Computed values

Co3Mn (R-3m), (0001) plane strained biaxially by -1% / DFT (PBEsol) / DOS within ~0.2 eV of EF 1.289 states/eV per atom / Fermi velocity averaged over the Fermi surface 2.619 10⁵ m/s / spin polarization around the Fermi energy -37.31 % / maximum site-projected spin moment 2.588 μ_B / strain energy per atom 3.559 meV per atom / mean in-plane stress (negative in compression) -4.758 GPa [observed: unstrained Co0.75Mn0.25 (alloy, Fm-3m): ordered moment 0.6 μB (for Co, average moment)]